Ca2O2BrCl2 [C2/m] was studied in vdW-DF3-opt2, where its cell volume per atom equals 21.0 Å3/atom. Within MACE-MPA-0 (machine-learned potential), BaNb2O6 [P4/mmm] is found to have a cell volume per atom of 14.8 Å3/atom. In experiments on BaNb2O6 (P21/c), the volume is 13.86 Å³/atom (diffraction). Within PBEsol, wurtzite ZnTe [P63mc] is found to have a cell volume per atom of 27.9 Å3/atom. Experiment gives ZnTe (P63mc) a volume of 27.59 Å³/atom (diffraction). the indium tin antimonide InSnSb [P63mc] was studied in r²SCAN, where its cell volume per atom equals 30.0 Å3/atom. Within r²SCAN, BaP3 [C2/m] is found to have a cell volume per atom of 24.9 Å3/atom. Within r²SCAN, the Hf-Co-Sn compound Hf2CoSn3 [Cmmm] is found to have a cell volume per atom of 23.0 Å3/atom. Ga3PSb2 [P3m1] was studied in LDA, where its cell volume per atom equals 25.0 Å3/atom. ordered Ta0.375Nb0.625 [P4/mmm] was studied in PBEsol, where its cell volume per atom equals 17.6 Å3/atom. Within HSE06, Hf2N2Se [P63/mmc] (+0.75% biaxial strain in the (0001) plane) is found to have a cell volume per atom of 15.1 Å3/atom. Within MS-PBEl, LiBaSrCuO4 [Pmmm] is found to have a cell volume per atom of 14.6 Å3/atom. Within r²SCAN, 2H-silicon carbide [P63mc] (-1.5% uniaxial strain along [0001]) is found to have a cell volume per atom of 10.2 Å3/atom. As measured, unstrained SiC (P63mc) has a volume of 10.34 Å³/atom (diffraction). Co2Fe3 [C2/m] (+1.2% biaxial strain in the (001) plane) was studied in PET-OMat-S (machine-learned potential), where its cell volume per atom equals 11.6 Å3/atom. Within r²SCAN, ZrCoNiSi2 [I-4m2] (+1% uniaxial strain along [001]) is found to have a cell volume per atom of 13.6 Å3/atom. Within PET-OMAD-S (machine-learned potential), HgCd2S2Se [Imm2] is found to have a cell volume per atom of 26.0 Å3/atom. Cu2Al2S3Te [C2] (+1.5% biaxial strain in the (100) plane) was studied in LDA, where its cell volume per atom equals 19.8 Å3/atom. the Ta-Nb-Ru-Pt compound Ta2NbRu6Pt3 [C2/m] (at 2 GPa) was studied in r²SCAN, where its cell volume per atom equals 14.7 Å3/atom.